Q: What does GW (G₀W₀@HSE06) give for CuAu-ordered copper aluminum diselenide [P-4m2]?
A: The computed E_gap is 2.36 eV.
Experimentally, CuAlSe2 (I-42d) has a band gap of 2.67 eV (direct).

Q: What does DFT-HSE06 give for Bi2CsF7 [Cmmm] (uniaxially strained by +1.5% along [001])?
A: The first-shell F bond distance (max.) is 2.341 Å and the ⟨ε⊥⟩ is -0.234 %.

Task: estimate the PET-OMat-S+D3(BJ) (machine-learned potential) result for zinc sulfide [R-3m].
Answer: atomic volume 19.8 Å^3/atom
In the lab, ZnS (P63mc) shows a volume of 19.81 Å³/atom (diffraction).

Task: estimate the DFT-HSE06 result for PtMoNb2 [P4/mmm].
Answer: computed E_gap 0.00 eV

Q: What does DFT-r2SCAN give for GaAl4N5 [Imm2] (-0.5% uniaxial strain along [100]) (remark: without LO-TO splitting)?
A: The highest Γ-point phonon frequency is 804 cm^-1.

Task: estimate the DFT-r2SCAN result for Sn3Mn4Y2Si [Amm2] (remark: not the ground state).
Answer: average DOS within approximately ±0.4 eV of the Fermi level 0.495 states/eV per atom, spin polarization near the Fermi level -46.25 %, largest on-site spin moment 3.884 μ_B and mixing energy relative to YMn2Si2 and YMn2Sn2 in the I4/mmm structure 24.67 meV/atom

Task: estimate the DFT-HSE06 result for MnP-type tungsten phosphide [Pnma] ((010)-plane biaxial strain: +2%).
Answer: atomic volume 14.7 Å^3/atom
In experiments on unstrained WP (Pnma), the volume is 14.39 Å³/atom (diffraction).

Task: estimate the DFT-HSE06 result for InY2MgO [P4/mmm].
Answer: atomic volume 22.0 Å^3/atom

Task: estimate the PET-OMat-S (machine-learned potential) result for Sn2GeSi5 [Pmm2].
Answer: Debye characteristic temperature from elastic data 377.7 K

Q: What does DFT-HSE06 give for RuScCa2O6 [Fm-3m] (remark: not the ground state)?
A: The largest on-site spin moment is 1.821 μ_B.

Task: estimate the DFT-r2SCAN result for thallium bismuth sulfide [R-3m] (remark: without LO-TO splitting).
Answer: highest Γ-point phonon frequency 243 cm^-1

Task: estimate the DFT-PBEsol result for ZnPd5Nb [P4/mmm].
Answer: average DOS within approximately ±0.2 eV of the Fermi level 0.203 states/eV per atom, polycrystalline shear modulus in the Voigt-Reuss-Hill approximation 77.82 GPa, Hill-averaged Young's modulus 203.5 GPa, elastic tensor component C11 271.2 GPa, elastic tensor component C12 135.5 GPa and elastic tensor component C13 141.8 GPa

Q: What does AM05 give for TlNa2PO4 [I-42m] (remark: without LO-TO splitting)?
A: The highest Γ-point phonon frequency is 938 cm^-1.

Task: estimate the DFT-PBEsol result for ZnSb2 [Immm].
Answer: computed E_gap 0.00 eV

Q: What does DFT-r2SCAN give for Sr4Sc4In3Ga [I4mm]?
A: The atomic volume is 31.5 Å^3/atom.

Q: What does DFT-PBEsol give for InAgRb2Cl6 double perovskite [Fm-3m] (remark: without LO-TO splitting)?
A: The highest Γ-point phonon frequency is 286 cm^-1.

Task: estimate the DFT-r2SCAN result for rutile chromium dioxide (remark: not the ground state).
Answer: atomic volume 9.5 Å^3/atom
When CrO2 (P42/mnm) is measured, the volume is 9.50 Å³/atom (diffraction).

Q: What does rVV10 give for Ac3H3I2ClBr3 [Cm]?
A: The lowest optical phonon frequency at Γ (imaginary shown as negative) is 43.93 cm^-1.

Q: What does DFT-HSE06 give for hexagonal diamond Si [P63/mmc] (+3% shear strain between [1-100] and [0001])?
A: The average distance from each atom to its closest neighbor is 2.344 Å, the shortest Si nearest-neighbour distance is 2.342 Å and the first-shell Si bond distance (max.) is 2.369 Å.

Q: What does WC give for TcRbF6 [Fm-3m] (remark: doubtful: the average over energy may be far from the value at the Fermi level itself, and can even change the other way)?
A: The average DOS within approximately ±0.2 eV of the Fermi level is 2.085 states/eV per atom.

Task: estimate the LMBJ result for magnesium molybdate [I4_1/amd].
Answer: computed smallest valence-to-conduction band gap at the same k-point 4.476 eV
In experiments on MgMoO4 (C2/m), the band gap is 4.97 eV (single crystal, optical absorption edge).

Q: What does HISS give for Ca2PtSn [P4/mmm] (remark: doubtful)?
A: The average DOS within approximately ±0.2 eV of the Fermi level is 0.288 states/eV per atom and the mean Fermi speed is 8.133 10⁵ m/s.

Q: What does DFT-PBEsol give for ReSi [P213]?
A: The average DOS within approximately ±0.2 eV of the Fermi level is 0.638 states/eV per atom.

Task: estimate the DFT-r2SCAN result for SnSc3 [P6_3/mmc] (lattice parameters set to Ti3Sn values).
Answer: lowest optical phonon frequency at Γ (imaginary shown as negative) 70.22 cm^-1

Task: estimate the r2SCAN+D3(BJ) result for 2H-tin disulfide [P-3m1].
Answer: atomic volume 23.0 Å^3/atom

Task: estimate the DFT-HSE06 result for zinc metastannate [Amm2].
Answer: computed E_gap 2.18 eV
Measurements on ZnSnO3 (R-3) find an optical gap of 3.7 eV (at an unstated temperature, by optical absorption).

Task: estimate the PBEsol+U result for chalcopyrite copper gallium telluride [I-42d].
Answer: atomic volume 26.8 Å^3/atom

Q: What does DFT-HSE06 give for Nb3W2Al [P4/mmm]?
A: The atomic volume is 16.7 Å^3/atom.

Q: What does DFT-HSE06 give for BiHgCsF6 [P312]?
A: The computed E_gap is 4.93 eV.

Q: What does DFT-r2SCAN give for Ti4AuZn [P4/mmm] (on the lattice of Ti4NiZn)?
A: The average DOS within approximately ±0.2 eV of the Fermi level is 0.561 states/eV per atom, the Drude ħω_p (rms average over x, y and z) is 3.473 eV, the bare in-plane plasma frequency ωp,ab is 3.711 eV, the ωp ∥ c is 2.939 eV, the directionally averaged resistivity–mean free path product is 14.98 10⁻¹⁶ Ω m² and the basal-plane ρλ is 13.07 10⁻¹⁶ Ω m².

Q: What does DFT-PBEsol give for TiZr3Hf2N6 [P-62m] (remark: without LO-TO splitting)?
A: The highest Γ-point phonon frequency is 668 cm^-1.

Q: What does DFT (LDA) give for BiScKCsTe4 [P2/m]?
A: The atomic volume is 34.5 Å^3/atom.